{"compound": "TaIr3Al2", "space_group": "P4/mmm", "method": "PET-MAD-S 1.6 (machine-learned potential)", "volume [Å³/atom]": 14}
{"compound": "MgV2O4", "space_group": "I4_1/amd", "system": "P = 2.5 GPa", "method": "PBEsol", "volume [Å³/atom]": 10, "observed": "MgV2O4 (Fd-3m) at ambient pressure: volume 10.66 Å³/atom (diffraction)"}